Computed values

compound & symmetry & system & method & remark & result & experiment \\
\hline
Sr$_2$CdOsO$_6$ & Fm-3m & - & MACE-MPA-0 (machine-learned potential) & - & Voigt–Reuss–Hill shear modulus 29.76 GPa; Young's modulus (Voigt–Reuss–Hill average) 82.39 GPa; stiffness matrix element C11 202.1 GPa; stiffness matrix element C12 76.99 GPa; stiffness matrix element C44 17.18 GPa & - \\
NbVSi$_2$ & Pmmm & - & PET-MAD-S 1.6 (machine-learned potential) & - & Voigt–Reuss–Hill shear modulus 66.78 GPa; Young's modulus (Voigt–Reuss–Hill average) 175.2 GPa; ν$_H$ 0.312; longitudinal wave speed c$_L$ in a polycrystal 6.509 km s⁻¹; transverse sound velocity v$_t$ of the polycrystalline aggregate 3.405 km s⁻¹; Debye temperature derived from elastic moduli 465.9 K & - \\
LuIn$_3$ & Pm-3m & constrained to the LaIn$_3$ lattice & DFT (PBEsol) & - & Voigt–Reuss–Hill shear modulus 14.07 GPa; Young's modulus (Voigt–Reuss–Hill average) 36.94 GPa; stiffness matrix element C11 53.14 GPa; stiffness matrix element C12 22.70 GPa; stiffness matrix element C44 13.35 GPa; ν$_H$ 0.313 & - \\
WAs & I4$_1$md & - & MACE-MPA-0 (machine-learned potential) & - & Voigt–Reuss–Hill shear modulus 85.74 GPa; Young's modulus (Voigt–Reuss–Hill average) 225.9 GPa; stiffness matrix element C11 350.4 GPa; stiffness matrix element C12 229.7 GPa; stiffness matrix element C13 135.2 GPa; stiffness matrix element C33 238.1 GPa & - \\
rock-salt hafnium monocarbide & - & - & SevenNet-l3i5 (machine-learned potential) & - & Voigt–Reuss–Hill shear modulus 173.3 GPa; Young's modulus (Voigt–Reuss–Hill average) 419.6 GPa; stiffness matrix element C11 501.9 GPa; stiffness matrix element C12 111.5 GPa; stiffness matrix element C44 160.1 GPa; ν$_H$ 0.211 & shear modulus = 179 GPa (rock salt), Young's modulus = 424.4 GPa (ceramic, 298 K, sample density 11.94 g/cm3), C11 = 500 GPa, C12 = 114 GPa (B1 NaCl, 298 K), C44 = 180 GPa (B1 NaCl, 298 K), Poisson's ratio = 0.166 (NaCl type, 298 K, sample density 11.94 g/cm3, not fully dense) \\
Be3MgS2Te2 & R3m & - & MACE-MPA-0 (machine-learned potential) & - & Voigt–Reuss–Hill shear modulus 27.56 GPa; Young's modulus (Voigt–Reuss–Hill average) 71.39 GPa; stiffness matrix element C11 90.53 GPa; stiffness matrix element C12 43.28 GPa; stiffness matrix element C13 31.91 GPa; stiffness matrix element C33 130.7 GPa & - \\
hexagonal moly disilicide & - & - & DFT (PBEsol) & - & Voigt–Reuss–Hill shear modulus 159.4 GPa; Young's modulus (Voigt–Reuss–Hill average) 385.8 GPa; stiffness matrix element C11 435.8 GPa; stiffness matrix element C12 80.22 GPa; stiffness matrix element C13 130.7 GPa; stiffness matrix element C33 442.6 GPa & MoSi2 (I4/mmm): Young's modulus = 421.69 GPa (293 K); MoSi2 (tetragonal, I4/mmm): shear modulus = 164.8 GPa (sample density 5.991 g/cm3, about 96% dense) \\
Hg2ZnS2Se & I-4m2 & - & DFT (PBEsol) & doubtful & Voigt–Reuss–Hill shear modulus 17.37 GPa; Young's modulus (Voigt–Reuss–Hill average) 47.68 GPa; stiffness matrix element C11 91.31 GPa; stiffness matrix element C12 38.45 GPa; stiffness matrix element C13 55.21 GPa; stiffness matrix element C33 79.67 GPa & - \\
lutetium dihydride & Fm-3m & constrained to the LaH$_2$ lattice & PET-OMat-S (machine-learned potential) & - & Voigt–Reuss–Hill shear modulus 29.39 GPa; Young's modulus (Voigt–Reuss–Hill average) 57.68 GPa; stiffness matrix element C11 56.20 GPa; stiffness matrix element C12 -0.30 GPa; stiffness matrix element C44 30.18 GPa; ν$_H$ -0.019 & - \\
Hf$_2$GaAl & Cmmm & - & PET-OMAD-S (machine-learned potential) & - & Voigt–Reuss–Hill shear modulus 64.50 GPa; Young's modulus (Voigt–Reuss–Hill average) 163.9 GPa; ν$_H$ 0.270; longitudinal wave speed c$_L$ in a polycrystal 4.439 km s⁻¹; transverse sound velocity v$_t$ of the polycrystalline aggregate 2.490 km s⁻¹; Debye temperature derived from elastic moduli 314.2 K & - \\
rock-salt GaN & Fm-3m & - & DFT (PBE) & - & Voigt–Reuss–Hill shear modulus 142.3 GPa; Young's modulus (Voigt–Reuss–Hill average) 343.7 GPa; stiffness matrix element C11 317.2 GPa; stiffness matrix element C44 192.0 GPa; transverse sound velocity v$_t$ of the polycrystalline aggregate 4.497 km s⁻¹ & GaN (P63mc): shear modulus = 118 GPa, Young's modulus = 308 GPa (single crystal), transverse speed of sound = 4.44 km/s (from the single-crystal elastic constants) \\
Al$_4$P$_2$AsSb & Cm & - & MACE-MPA-0 (machine-learned potential) & - & Voigt–Reuss–Hill shear modulus 34.06 GPa; Young's modulus (Voigt–Reuss–Hill average) 89.45 GPa; ν$_H$ 0.313; empirically estimated Vickers hardness 5.143 GPa; longitudinal wave speed c$_L$ in a polycrystal 6.179 km s⁻¹; transverse sound velocity v$_t$ of the polycrystalline aggregate 3.223 km s⁻¹ & - \\
LuNbO4 & P21 & - & MACE-MPA-0 (machine-learned potential) & - & Voigt–Reuss–Hill shear modulus 79.91 GPa; Young's modulus (Voigt–Reuss–Hill average) 208.8 GPa; ν$_H$ 0.306; longitudinal wave speed c$_L$ in a polycrystal 6.115 km s⁻¹; transverse sound velocity v$_t$ of the polycrystalline aggregate 3.232 km s⁻¹; Debye temperature derived from elastic moduli 469.7 K & - \\
MgCo6Sn6 & P6/mmm & - & MACE-MPA-0 (machine-learned potential) & - & Voigt–Reuss–Hill shear modulus 46.37 GPa; Young's modulus (Voigt–Reuss–Hill average) 123.1 GPa; stiffness matrix element C11 187.8 GPa; stiffness matrix element C12 82.92 GPa; stiffness matrix element C13 67.83 GPa; stiffness matrix element C33 266.1 GPa & - \\
Ba2LaTaO6 & C2/m & - & MACE-MPA-0 (machine-learned potential) & - & Voigt–Reuss–Hill shear modulus 45.31 GPa; Young's modulus (Voigt–Reuss–Hill average) 121.2 GPa; ν$_H$ 0.337; longitudinal wave speed c$_L$ in a polycrystal 5.165 km s⁻¹; transverse sound velocity v$_t$ of the polycrystalline aggregate 2.562 km s⁻¹; Debye temperature derived from elastic moduli 335.5 K & - \\
barium metal & Im-3m & - & PET-OMAD-S (machine-learned potential) & - & Voigt–Reuss–Hill shear modulus 5.41 GPa; Young's modulus (Voigt–Reuss–Hill average) 13.01 GPa; stiffness matrix element C11 13.54 GPa; stiffness matrix element C12 4.14 GPa; stiffness matrix element C44 5.95 GPa; ν$_H$ 0.202 & shear modulus = 4.9 GPa (bcc), Young's modulus = 12.8 GPa (A2, 298 K), C11 = 12.6 GPa (single crystal), C12 = 8 GPa (single crystal), C44 = 9.5 GPa (300 K, inelastic neutron scattering), Poisson's ratio = 0.276 (bcc (A2)) \\
Mn$_2$PtZn & P4/mmm & - & SevenNet-l3i5 (machine-learned potential) & - & Voigt–Reuss–Hill shear modulus 32.46 GPa; Young's modulus (Voigt–Reuss–Hill average) 88.48 GPa; Γ-point frequency of the computational cell's topmost phonon branch 225.6 1/cm & - \\
ilmenite-type magnesium metagermanate & R-3 & - & PET-OMat-S (machine-learned potential) & - & Voigt–Reuss–Hill shear modulus 90.51 GPa; Young's modulus (Voigt–Reuss–Hill average) 229.2 GPa; stiffness matrix element C11 331.6 GPa; stiffness matrix element C12 124.9 GPa; stiffness matrix element C13 76.90 GPa; stiffness matrix element C33 266.7 GPa & - \\
K$_2$SbNbO$_6$ & Fm-3m & - & MACE-MPA-0 (machine-learned potential) & - & Voigt–Reuss–Hill shear modulus 108.7 GPa; Young's modulus (Voigt–Reuss–Hill average) 262.3 GPa; stiffness matrix element C11 327.1 GPa; stiffness matrix element C12 59.76 GPa; stiffness matrix element C44 94.67 GPa; ν$_H$ 0.206 & - \\
Ni2GeNb & Pmmn & - & MACE-MPA-0 (machine-learned potential) & - & Voigt–Reuss–Hill shear modulus 61.44 GPa; Young's modulus (Voigt–Reuss–Hill average) 165.9 GPa & - \\
Ba3Y2O6 & I4/mmm & - & DFT (PBEsol) & - & Voigt–Reuss–Hill shear modulus 36.16 GPa; Young's modulus (Voigt–Reuss–Hill average) 95.90 GPa; stiffness matrix element C11 132.4 GPa; stiffness matrix element C12 92.44 GPa; stiffness matrix element C13 60.37 GPa & - \\
Co$_2$Ni$_3$CuAl$_6$ & Cm & - & PET-OMat-S (machine-learned potential) & - & Voigt–Reuss–Hill shear modulus 66.26 GPa; Young's modulus (Voigt–Reuss–Hill average) 174.0 GPa; ν$_H$ 0.313; longitudinal wave speed c$_L$ in a polycrystal 6.394 km s⁻¹; transverse sound velocity v$_t$ of the polycrystalline aggregate 3.337 km s⁻¹; Debye temperature derived from elastic moduli 484.5 K & - \\
Hf4NbN5 & I4/mmm & - & PET-OMat-S (machine-learned potential) & - & Voigt–Reuss–Hill shear modulus 128.5 GPa; Young's modulus (Voigt–Reuss–Hill average) 331.2 GPa; stiffness matrix element C11 436.3 GPa; stiffness matrix element C12 227.6 GPa; stiffness matrix element C13 132.7 GPa; stiffness matrix element C33 495.1 GPa & - \\
L12 Ni3Fe & Pm-3m & - & MACE-MPA-0 (machine-learned potential) & - & Voigt–Reuss–Hill shear modulus 103.2 GPa; Young's modulus (Voigt–Reuss–Hill average) 266.4 GPa; stiffness matrix element C11 307.8 GPa; stiffness matrix element C12 164.3 GPa; stiffness matrix element C44 131.7 GPa & C11 = 250.8 GPa (rectangular parallelepiped resonance), C12 = 148 GPa (298 K), C44 = 124 GPa (298 K) \\
Sr$_3$AsCl$_3$ & Pm-3m & - & PET-OMat-S+D3(BJ) (machine-learned potential) & - & Voigt–Reuss–Hill shear modulus 22.57 GPa; Young's modulus (Voigt–Reuss–Hill average) 55.76 GPa; stiffness matrix element C11 89.12 GPa; stiffness matrix element C12 8.09 GPa; stiffness matrix element C44 14.93 GPa; ν$_H$ 0.235 & - \\
TaP & P-6m2 & on the lattice of MoP & PET-OMat-S (machine-learned potential) & - & Voigt–Reuss–Hill shear modulus 150.5 GPa; Young's modulus (Voigt–Reuss–Hill average) 385.9 GPa; stiffness matrix element C11 381.8 GPa; stiffness matrix element C12 206.6 GPa; stiffness matrix element C13 237.0 GPa; stiffness matrix element C33 603.9 GPa & - \\
FeCo$_2$Ni & P-6m2 & - & PET-OMat-S (machine-learned potential) & - & Voigt–Reuss–Hill shear modulus 80.07 GPa; Young's modulus (Voigt–Reuss–Hill average) 203.9 GPa; stiffness matrix element C11 301.5 GPa; stiffness matrix element C12 145.5 GPa; stiffness matrix element C13 61.77 GPa; stiffness matrix element C33 239.2 GPa & - \\
Ta$_3$Zr$_3$Sb$_2$ & Pmm2 & - & PET-OMat-S (machine-learned potential) & - & Voigt–Reuss–Hill shear modulus 36.82 GPa; Young's modulus (Voigt–Reuss–Hill average) 100.7 GPa & - \\
La2GeBr2 & R-3m & - & rev-vdW-DF2 & - & Voigt–Reuss–Hill shear modulus 14.15 GPa; Young's modulus (Voigt–Reuss–Hill average) 35.73 GPa; stiffness matrix element C11 66.10 GPa; stiffness matrix element C12 18.74 GPa; stiffness matrix element C13 12.88 GPa & - \\
Rb$_2$Ca$_2$AsSb & P4mm & - & DFT-LDA & - & Voigt–Reuss–Hill shear modulus 11.37 GPa; Young's modulus (Voigt–Reuss–Hill average) 29.24 GPa; stiffness matrix element C11 45.61 GPa; stiffness matrix element C12 5.61 GPa; stiffness matrix element C13 16.16 GPa & - \\
Hf4Ti2SiGeO16 & P-4m2 & - & MACE-MPA-0+D3(BJ) (machine-learned potential) & - & Voigt–Reuss–Hill shear modulus 67.12 GPa; Young's modulus (Voigt–Reuss–Hill average) 182.2 GPa; stiffness matrix element C11 368.6 GPa; stiffness matrix element C12 93.92 GPa; stiffness matrix element C13 145.0 GPa; stiffness matrix element C33 423.2 GPa & - \\
GaAl$_2$P$_2$N & P3m1 & - & DFT (PBE) & - & Voigt–Reuss–Hill shear modulus 51.06 GPa; Young's modulus (Voigt–Reuss–Hill average) 129.9 GPa; stiffness matrix element C11 158.4 GPa; stiffness matrix element C12 65.51 GPa; stiffness matrix element C13 46.59 GPa; stiffness matrix element C33 223.3 GPa & - \\